How well do first-principles methods describe C8H14CoO12 (P-1)?

Volume: lab: 9.14 Å³/atom (298 K, diffraction) | calculated: r2SCAN+U+rVV10 8.52 Å³/atom